First-principles data

delta′-Ti2N (I41/amd), (001) surface, 8.8 Å film
functional: rev-vdW-DF2
density of states within about 0.2 eV of the Fermi level: 0.563 states/eV per atom

willemite-II Si3N4, neutral interstitial Li (Li_{i}), 28-atom simulation cell
functional: DFT-PBE
remark: doubtful
net spin moment of the cell: 0.110 μB
largest spin moment on one atom: 0.005 μB

SnGe (F-43m), (110) surface, 6.5 Å film, hydrogen-capped
functional: DFT-PBE
surface energy relative to the bulk and H2 molecules: 0.424 J/m²

Cs2SnI6 (Fm-3m, #225), (111)-oriented surface, 7.0 Å slab
functional: PBE+D3
ionization potential: 5.78 eV
measured: Cs2SnI6 (Fm-3m): ionisation energy 5.94 eV (powder, 300 K, UPS)

Ru2GeSi (P21, #4)
functional: DFT-PBE
lattice constant a: 4.805 Å
lattice constant b: 4.815 Å
lattice constant c: 4.823 Å
density: 9.015 g/cm³
mean distance to the nearest neighbour: 2.426 Å
β of the conventional cell: 91.04 °

TiVO4 (Cmmm, #65)
functional: DFT-PBE
density of states within about 0.4 eV of the Fermi level: 0.433 states/eV per atom
spin polarisation near the Fermi level: 92.81 %
largest spin moment on one atom: 0.953 μB

CuPt-ordered InGaSb2 (R3m, #160), (11-20)-oriented surface, 8.9 Å slab
functional: PET-MAD-S 1.6 (machine-learned potential)
surface energy: 0.47 J/m²

Ga2PSb (I-42d, #122)
functional: DFT (LDA)
formation energy: -0.26 eV per atom

InGaAl2O6 (Cm, #8), neutral vacancy on the Al sublattice (VAl) (6-fold site), 30-atom simulation cell
functional: DFT-r2SCAN
net spin moment of the cell: 3 μB
largest spin moment on one atom: 0.634 μB

BiSbTe3 (R3m, #160), isolated sheet, 1L
functional: DFT (LDA)
ionization potential: 5.28 eV

Ga6Te4SeS, isolated sheet
functional: DFT-HSE06
electron affinity: 3.23 eV

Mo2C (Pbcn, #60)
functional: DFT (LDA)
density of states within about 0.4 eV of the Fermi level: 0.548 states/eV per atom

Al3InN4 (P-43m, #215), Fe-on-In substitution (FeIn), substituted fraction x = 1/4
functional: DFT-r2SCAN
net spin moment of the cell: 5 μB
largest spin moment on one atom: 3.864 μB

HfTeS2, isolated sheet
functional: DFT-PBE
lattice constant a: 3.762 Å
lattice constant b: 5.111 Å
height between the outermost atoms: 6.676 Å

InAlO3 (Cm, #8), Sn-on-In substitution (SnIn) (4-fold site), dopant: Sn, 25%
functional: DFT-r2SCAN
remark: doubtful: the moment doesn't fit the electron count, so bands are partly filled on this k-mesh
net spin moment of the cell: 0.532 μB
largest spin moment on one atom: 0.147 μB

CdZn5O6 (P3m1, #156), S-on-O substitution (SO) (site 4 of 6), substituted fraction x = 1/24
functional: SevenNet-0 (machine-learned potential)
substitution energy: 2.02 eV

In2GaN3 (P3m1, #156), neutral vacancy on the In sublattice (VIn) (site 3 of 4), 36-atom simulation cell
functional: DFT-PBE
calculated gap between filled and empty levels: 0.000 eV

zinc-blende GaSb
functional: HSE06@PBE
calculated band gap: 1.00 eV
measured: band gap 0.73 eV (zinc blende, 300 K, direct)

C2/c FeSiO3 clinopyroxene, (001)-oriented surface, 7.5 Å slab
functional: DFT-PBE
ionization potential: 4.77 eV

CdZnO2 (R3m, #160), (11-20)-oriented surface, 5.0 Å slab
functional: DFT-PBEsol
electron affinity: 4.56 eV

CsGa3 (I-4m2, #119)
functional: DFT-PBE
density: 5.167 g/cm³
mean distance to the nearest neighbour: 2.885 Å
lattice constant a: 6.518 Å
lattice constant c: 15.53 Å
mean distance from Cs to its 16 nearest neighbours: 3.853 Å
measured: a = 6.393 Å

In2Al2As3Sb (Pmm2, #25)
functional: PET-MAD-S 1.6 (machine-learned potential)
volume: 27.1 Å³ per atom

LuThAl6 (P-6m2, #187), (11-20)-oriented surface, 15.7 Å slab
functional: r2SCAN+D3(BJ)-ATM
surface energy: 1.56 J/m²

Fe2Pt3Ni3 (P4mm, #99), Au-on-Ni substitution (AuNi) (next to 4 Fe, 6 Ni and 2 Pt), dopant: Au, 16.7%
functional: DFT-PBEsol
density of states within about 0.4 eV of the Fermi level: 1.006 states/eV per atom
spin polarisation near the Fermi level: -50.03 %
net spin moment of the cell: 17.96 μB
largest spin moment on one atom: 3.078 μB

Ga4GeS8 (C2/m), (110) surface, 7.0 Å film
functional: HSEsol
remark: doubtful: the cells may differ in a second way, such as a distortion that only some of them made, so their differences needn't come from the stated change
calculated smallest direct gap: 3.024 eV

TaW2 (Fmmm, #69), Nb-on-W substitution (NbW), biaxial ε∥ = -1.2% in (001) ({110} in cubic indices), 12.5% Nb
functional: DFT-PBEsol
density of states within about 0.4 eV of the Fermi level: 0.603 states/eV per atom

Hg3ZnSe2Te2 (Cm, #8), (010)-oriented surface, 10.9 Å slab
functional: WC
remark: doubtful: it includes the strain energy of another functional's geometry
surface energy: 0.27 J/m²

FeAl2O4 spinel, Au-on-Fe substitution (AuFe), substituted fraction x = 1/4
functional: DFT-PBEsol
lattice constant a: 8.200 Å
mean distance from the doped site to its 4 nearest neighbours: 2.146 Å
change in volume per atom: 2.858 %

InSc2BN4 (Cm), (010) surface, 5.2 Å film
functional: HSEsol
remark: doubtful: the cells may differ in a second way, such as a distortion that only some of them made, so their differences needn't come from the stated change
electron affinity: 3.00 eV

WC-type TaC, (11-20)-oriented surface, 7.6 Å slab
functional: RPBE
work function: 3.38 eV
measured: TaC (Fm-3m): work function 4.38 eV

Lu2Pd2Pb (P4/mbm, #127), (100)-oriented surface, 11.5 Å slab
functional: DFT-r2SCAN
mean distance to the nearest neighbour: 2.832 Å
distance between the film's outermost nuclei: 9.797 Å
shortest distance between two atoms: 2.748 Å

GaAlP2 (P3m1, #156)
functional: DFT (LDA)
volume: 19.9 Å³ per atom